Calculated properties

When Ta₂O₅ (tantala) [Cmmm, No. 65] (+3.6% [001]/[100] shear strain) is calculated with DSH, the calculated band gap Eg is 4.67 eV. As measured, unstrained Ta2O5 (phase not stated) has a band gap of 4.0 eV (approximate).
We ran DFT (LDA) on C₄H₁₀N₂O₄ [P2₁2₁2₁, No. 19] (under 8 GPa pressure) and found that its calculated band gap Eg is 4.62 eV. As measured, C4H10N2O4 (P212121) at ambient pressure has an optical gap of 5.1 eV (single crystal, UV-vis absorbance and diffuse reflectance edge).
When SeSi₂Sn₄Te [P6̄m2, No. 187] is calculated with DFT-HSE06, the calculated band gap Eg is 0.00 eV.
We ran r²SCAN-L on Bi₂O₂Se₃Sr₂ [C2/m, No. 12] (under 6 GPa pressure) and found that its calculated band gap Eg is 1.14 eV.
We ran WC on manganese chromium phosphide (MnCrP₂) [P6₃/mmc, No. 194] (at the lattice parameters of MnWP₂) and found that its calculated band gap Eg is 0.00 eV.
When the Ni-Zn-Sn compound Ni₃Zn₂Sn [P3̄m1, No. 164] (+3.6% [112̄0]/[0001] shear strain) is calculated with DFT (LDA), the calculated band gap Eg is 0.00 eV.
We ran DFT-HSE06 on AlGa3N4 [Amm2] (on the lattice of AlIn3N4) and found that its calculated band gap Eg is 1.89 eV. Experimentally, Al0.25Ga0.75N (alloy, amorphous) has an optical gap of 4.1 eV (film, from transmission cutoff near 300 nm, UV-visible transmission).
We ran rMGGAC on 2H-tungsten disulphide (+1.2% [11̄00]/[0001] shear strain) and found that its calculated band gap Eg is 1.29 eV. Experiment gives unstrained WS2 (2H, P63/mmc) a band gap of 1.3 eV (indirect).
We ran HSE06@PBE on indium aluminum arsenide (InAl₂As₃) [Imm2, No. 44] (+1% uniaxial deformation along [001]) and found that its calculated band gap Eg is 1.76 eV.
We ran DFT-HSE06 on HfLi₂S₂Se [C2/m, No. 12] and found that its calculated band gap Eg is 1.90 eV.
We ran DSH on C10H8N2S2 [P21/c] (at 1.5 GPa) and found that its calculated band gap Eg is 4.60 eV.
We ran DFT-HSE06 on the Zn-Sn compound Zn₈Sn [I4/mmm, No. 139] and found that its calculated band gap Eg is 0.00 eV.
We ran DFT-r2SCAN on Heusler Fe₂MnSi (+3% biaxial strain parallel to (001), zero out-of-plane strain) and found that its calculated band gap Eg is 0.00 eV.
When MgCdZnSe2S [P1] is calculated with DFT-r2SCAN, the calculated band gap Eg is 2.07 eV.
We ran DFT-HSE06 on AgSbSe [Pnma] (-1.6% uniaxial strain along [001]) and found that its calculated band gap Eg is 0.68 eV.
We ran MN12-SX on iridium platinum silver oxide (IrPt₂AgO₆) [R3, No. 146] and found that its calculated band gap Eg is 0.84 eV.
We ran HSEsol on SrLaPt2P2 [P-3m1] (+2% biaxial strain in the (0001) plane, other dimensions held) and found that its calculated band gap Eg is 0.00 eV.
We ran TPSSh on AuH₄NTe₄W [I4̄, No. 82] (at the lattice parameters of AgH₄WNTe₄) and found that its calculated band gap Eg is 0.97 eV.
We ran rVV10 on Fe₃GeTe₂ (FGT) [P6₃/mmc, No. 194] and found that its calculated band gap Eg is 0.00 eV.
We ran DFT-HSE06 on scandium aluminum gallium nitride (ScAl₂GaN₄) [Cmmm, No. 65] and found that its calculated band gap Eg is 3.48 eV.
We ran DFT (LDA) on cubic calcium metasilicate perovskite [Pm3̄m, No. 221] and found that its calculated band gap Eg is 3.90 eV.
When In4Sb [P-3m1] (on the lattice of In4Bi) is calculated with DFT (LDA), the calculated band gap Eg is 0.00 eV.
When lead gallium oxide (Pb₂Ga₂O₅) [Immm, No. 71] is calculated with DFT-HSE06, the calculated band gap Eg is 2.90 eV.
When lithium beryllium tin selenide (Li₂BeSnSe₄) [I4̄, No. 82] (under 1.5 GPa pressure) is calculated with SG4, the calculated band gap Eg is 1.91 eV.